At the PBE level, rhombohedral barium titanate in No. 160 (biaxially strained by -0.8% in the (0001) plane) shows a strain component in the direction normal to (0001) of 0.224 %.
According to LAK, cobalt aluminide in No. 166 (biaxially strained by +2% in the (0001) plane) has a magnetic moment per atom of 0.8 Bohr magnetons per atom.
According to PBE, a sheet of WMoS4 has a conduction band minimum below the vacuum level of 4.0 eV.
At the PBEsol level, 2H-copper aluminum oxide (biaxially strained by +1.2% in the (0001) plane) (remark: without LO-TO splitting) shows a maximum zone-center phonon frequency (no LO-TO splitting) of 820 cm⁻¹. In experiments on unstrained CuAlO2 (delafossite, R-3m), the highest zone-centre phonon is 767 cm⁻¹ (powder, Raman spectroscopy).
According to PBE, HgZnSTe in No. 160 (under 4 GPa) has an atomic volume of 26 Å³ per atom.
At the HSE06@PBE level, K3SbTe4 in No. 161 (-2.4% [11-20] uniaxial strain) shows a computed lowest direct bandgap of 1.036 eV.
At the r2SCAN level, PbHg2SeTe2 in Imm2 shows a ΔEf of -0.2 eV atom⁻¹.
According to SevenNet-l3i5+D3(BJ) (machine-learned potential), ScLuO3 in No. 156 (biaxially strained by +2.4% in the (0001) plane) has an atomic volume of 12 Å³ per atom.
At the PBEsol level, hcp tantalum in No. 194 shows a DOS within ~0.2 eV of EF of 1.242 states/eV per atom.
According to PBE, Li4Fe3CoO8 in No. 166 (+0.5% [0001] uniaxial strain) has a magnetic moment per atom of 0.8 Bohr magnetons per atom.
According to HSE06@PBE, indium monosulfide in No. 160 (same cell size and shape as InSe) has a computed bandgap of 1.1 eV. When unstrained InS (orthorhombic, Pnnm) is measured, the band gap is 2.11 eV (single crystal, 10 K, optical absorption).
At the PBE level, aluminum tantalate in No. 13 (under 3 GPa) shows a computed lowest direct bandgap of 3.917 eV.
According to vdW-DF-cx, LaCrGe3 in No. 194 (ε = +3% along [11-20], all other strain components zero) has a DOS within ~0.2 eV of EF of 0.425 states/eV per atom, a spin polarization P close to the Fermi level of -22.20 % and a maximum site-projected spin moment of 1.604 μ_B. As measured, unstrained LaCrGe3 (P63/mmc) has an ordered moment of 1.22 μB (for Cr, by neutron diffraction).
At the MACE-MPA-0 (machine-learned potential) level, WMoO6 in No. 99 (+0.8% [100] uniaxial strain) shows a lowest zone-center optical phonon frequency (negative if imaginary) of -123.8 cm⁻¹.
At the WC level, L12 NiAu3 in Pm-3m shows an atomic volume of 16 Å³ per atom.
At the PBEsol level, LaScS3 in Pnma shows an a-axis length of 7.158 Å, a lattice constant b of 9.513 Å, a lattice parameter c of 6.457 Å, a ρ_calc of 4.230 g/cm³, a mean NN distance of 2.586 Å and a shortest La–neighbor distance in the first coordination shell of 2.842 Å.
At the rev-vdW-DF2 level, PtTe2 in P-3m1 (+1% biaxial strain in the (10-10) plane) shows an atomic volume of 26 Å³ per atom. When unstrained PtTe2 (P-3m1) is measured, the volume is 24.43 Å³/atom (diffraction).
According to PBE, Tl2BiSbS4 in No. 12 (remark: doubtful: so small a gap may close between the k-points) has a computed bandgap of 0.1 eV.
According to MACE-MPA-0 (machine-learned potential), CrTaN2 in P4/mmm has a second-order elastic constant C11 of 284.3 GPa, a second-order elastic constant C12 of 298.2 GPa, a second-order elastic constant C13 of 119.0 GPa, a second-order elastic constant C33 of 474.3 GPa and a second-order elastic constant C44 of 5.63 GPa.
According to PBE, TlInP2 in No. 160 (biaxially strained by +2% in the (11-20) plane) (remark: without LO-TO splitting) has a maximum zone-center phonon frequency (no LO-TO splitting) of 284 cm⁻¹.
At the r2SCAN level, cubic aluminum fluoride (biaxially strained by -2% in the (001) plane) shows an effective mass of electrons of 0.57 m_e.
At the PBE level, WMoAl10 in No. 149 shows a ΔEf of -0.2 eV atom⁻¹.
At the r2SCAN level, Ti4Si3Ge in No. 69 (+2.4% [001] uniaxial strain) shows a distance from germanium to the furthest atom in its first coordination sphere of 2.894 Å and a ⟨ε⊥⟩ of -0.639 %.
According to LDA, PbCuTe2 in P4/mmm (remark: without LO-TO splitting) has a maximum zone-center phonon frequency (no LO-TO splitting) of 166 cm⁻¹.